PbBi2O6 [P-31m] by HLE17 => calculated direct gap E_g,dir 1.139 eV
MgHg2ZnSe4 [Aem2] by N12 (remark: doubtful: it includes the strain energy of another functional's geometry) => total energy with respect to the I-42m-ordered phase 1.607 meV atom⁻¹
GdYP2 [R-3m] by PBEsol => volumetric mass density 5.739 g/cm³, mean NN distance 2.812 Å, length of lattice vector a 3.980 Å, c 19.50 Å, average of the 6 shortest interatomic distances from the P site 2.814 Å
CuInTe2 [R3m] by r2SCAN => average DOS within approximately ±0.2 eV of the Fermi level 0.095 states/eV per atom, G_Hill 19.09 GPa, aggregate Young's modulus Y (VRH) 50.46 GPa, structural energy difference relative to the I-42d form 51.32 meV atom⁻¹, ν_VRH 0.322, speed of sound (longitudinal, polycrystalline) 3.494 km s⁻¹ [experimental value: CuInTe2 (I-42d): longitudinal speed of sound 3.516 km/s (polycrystal, 295 K, ultrasonic pulse-echo); CuInTe2 (chalcopyrite, I-42d): Young's modulus 64 GPa (ultrasound); CuInTe2 (I-42d): Poisson's ratio 0.313]
Ta12CoRh3 [Fm-3] by PET-OMat-S (machine-learned potential) => formation enthalpy -0.3 eV atom⁻¹
Ru2NiCuAl2 [P4mm], at 20 GPa by r2SCAN => volume change -7.714 %
Ni5Si3 [Cmmm] by PET-OMat-S (machine-learned potential) => incompressibility 200 GPa
GaAlBP3 [Imm2], on the lattice of InAlBP3 by PBEsol => reciprocal of the direction-averaged inverse hole effective mass 0.260 m0